Calculations on trigonal In3Sb2As (P3m1) with PBE+D3(BJ) (remark: doubtful) yield a shear modulus (VRH average) of 20.55 GPa, an isotropic Young's modulus in the Voigt–Reuss–Hill (VRH) scheme of 53.40 GPa, an elastic stiffness c11 of 76.33 GPa, an elastic stiffness c12 of 30.54 GPa, an elastic stiffness c13 of 25.71 GPa and an elastic stiffness c33 of 82.74 GPa. Calculations on tetragonal W4BO (I-4m2) with PET-MAD-S 1.6 (machine-learned potential) yield a shear modulus (VRH average) of 99.91 GPa, an isotropic Young's modulus in the Voigt–Reuss–Hill (VRH) scheme of 269.4 GPa, an elastic stiffness c11 of 539.3 GPa, an elastic stiffness c12 of 125.8 GPa, an elastic stiffness c13 of 223.5 GPa and an elastic stiffness c33 of 442.4 GPa. Calculations on cubic intermetallic ScNiBi (F-43m) (on the lattice of ScNiSb) with DFT-r2SCAN yield a shear modulus (VRH average) of 72.82 GPa, an isotropic Young's modulus in the Voigt–Reuss–Hill (VRH) scheme of 184.6 GPa, an elastic stiffness c11 of 241.7 GPa, an elastic stiffness c12 of 77.82 GPa and an elastic stiffness c44 of 67.32 GPa. With SevenNet-0 (machine-learned potential), we obtain for Sr2TiN2Br2 (I4/mmm) (remark: doubtful: it relaxed to a cell whose proportions differ from the given one's by over 8%) a shear modulus (VRH average) of 21.01 GPa, an isotropic Young's modulus in the Voigt–Reuss–Hill (VRH) scheme of 50.49 GPa, an elastic stiffness c11 of 140.0 GPa, an elastic stiffness c12 of 55.16 GPa, an elastic stiffness c13 of 12.41 GPa and an elastic stiffness c33 of 7.10 GPa. Measurements on GeTe (R3m) find a shear modulus of 20 GPa (resonant ultrasound spectroscopy at room temperature) and a Young's modulus of 58.5 GPa (rhombohedral, ceramic, 300 K, derived from ultrasonic sound velocities). Calculations on rhombohedral germanium monotelluride with DFT (LDA) yield a shear modulus (VRH average) of 37.09 GPa, an isotropic Young's modulus in the Voigt–Reuss–Hill (VRH) scheme of 88.68 GPa, an elastic stiffness c11 of 115.6 GPa, an elastic stiffness c12 of 19.48 GPa and an elastic stiffness c13 of 28.70 GPa. Calculations on rhombohedral In5NP4 (R3m) with GFN1-xTB (tight binding) yield a shear modulus (VRH average) of 24.08 GPa, an isotropic Young's modulus in the Voigt–Reuss–Hill (VRH) scheme of 64.39 GPa, an elastic stiffness c11 of 103.5 GPa, an elastic stiffness c12 of 49.60 GPa, an elastic stiffness c13 of 43.96 GPa and an elastic stiffness c33 of 110.1 GPa. With SevenNet-l3i5+D3(BJ) (machine-learned potential), we obtain for MgCdSn2O6 (R3) a shear modulus (VRH average) of 58.21 GPa, an isotropic Young's modulus in the Voigt–Reuss–Hill (VRH) scheme of 153.3 GPa, an elastic stiffness c11 of 261.9 GPa, an elastic stiffness c12 of 128.7 GPa, an elastic stiffness c13 of 82.09 GPa and an elastic stiffness c33 of 181.5 GPa. With PET-MAD-S 1.6+D3(BJ) (machine-learned potential), we obtain for tetragonal tin hafnium oxide (SnHfO4) (P-42_1m) a shear modulus (VRH average) of 105.2 GPa, an isotropic Young's modulus in the Voigt–Reuss–Hill (VRH) scheme of 271.9 GPa, an elastic stiffness c11 of 277.5 GPa, an elastic stiffness c12 of 183.9 GPa, an elastic stiffness c13 of 158.1 GPa and an elastic stiffness c33 of 439.6 GPa. Calculations on trigonal indium gold phosphide (In2AuP3) (P3m1) with PET-OMAD-S (machine-learned potential) yield a shear modulus (VRH average) of 16.65 GPa, an isotropic Young's modulus in the Voigt–Reuss–Hill (VRH) scheme of 46.48 GPa, an elastic stiffness c11 of 112.8 GPa, an elastic stiffness c12 of 60.15 GPa, an elastic stiffness c13 of 54.24 GPa and an elastic stiffness c33 of 108.2 GPa. Calculations on tetragonal GeSi4C5 (I-4) with MACE-MPA-0 (machine-learned potential) yield a shear modulus (VRH average) of 150.3 GPa, an isotropic Young's modulus in the Voigt–Reuss–Hill (VRH) scheme of 362.8 GPa, an elastic stiffness c11 of 370.4 GPa, an elastic stiffness c12 of 102.0 GPa, an elastic stiffness c13 of 146.4 GPa and an elastic stiffness c33 of 326.5 GPa. Calculations on CdZnSe2 (P3m1) with MACE-MPA-0 (machine-learned potential) yield a shear modulus (VRH average) of 18.03 GPa, an isotropic Young's modulus in the Voigt–Reuss–Hill (VRH) scheme of 47.98 GPa and an energy relative to the P-4m2 phase of 12.07 meV per atom. Calculations on rock-salt germanium monoselenide with DFT-r2SCAN yield a shear modulus (VRH average) of 49.08 GPa, an isotropic Young's modulus in the Voigt–Reuss–Hill (VRH) scheme of 116.9 GPa, an elastic stiffness c11 of 174.8 GPa, an elastic stiffness c12 of 7.14 GPa, an elastic stiffness c44 of 33.77 GPa and a Hill-averaged Poisson ratio of 0.191. With PET-OMAD-S+D3(BJ) (machine-learned potential), we obtain for rhombohedral zirconium tin sulfide (ZrSn3S8) (R-3m) a shear modulus (VRH average) of 27.99 GPa, an isotropic Young's modulus in the Voigt–Reuss–Hill (VRH) scheme of 69.50 GPa, an elastic stiffness c11 of 89.92 GPa, an elastic stiffness c12 of 26.92 GPa, an elastic stiffness c13 of 20.22 GPa and an elastic stiffness c33 of 89.42 GPa. With SevenNet-0 (machine-learned potential), we obtain for InGa2AlS6 (R3) a shear modulus (VRH average) of 18.72 GPa, an isotropic Young's modulus in the Voigt–Reuss–Hill (VRH) scheme of 51.78 GPa, an elastic stiffness c11 of 117.8 GPa, an elastic stiffness c12 of 77.37 GPa, an elastic stiffness c13 of 41.47 GPa and an elastic stiffness c33 of 112.3 GPa. Calculations on trigonal chromium titanium niobium nitride (CrTi4NbN6) (P-3m1) with PET-OMat-S (machine-learned potential) yield a shear modulus (VRH average) of 134.7 GPa, an isotropic Young's modulus in the Voigt–Reuss–Hill (VRH) scheme of 343.5 GPa, an elastic stiffness c11 of 438.7 GPa, an elastic stiffness c12 of 156.7 GPa, an elastic stiffness c13 of 178.2 GPa and an elastic stiffness c33 of 385.6 GPa. Calculations on tetragonal intermetallic Fe2Co3Ni3 (P-4m2) with SevenNet-0 (machine-learned potential) yield a shear modulus (VRH average) of 48.45 GPa, an isotropic Young's modulus in the Voigt–Reuss–Hill (VRH) scheme of 132.3 GPa, an elastic stiffness c11 of 200.2 GPa, an elastic stiffness c12 of 140.3 GPa, an elastic stiffness c13 of 146.8 GPa and an elastic stiffness c33 of 205.4 GPa.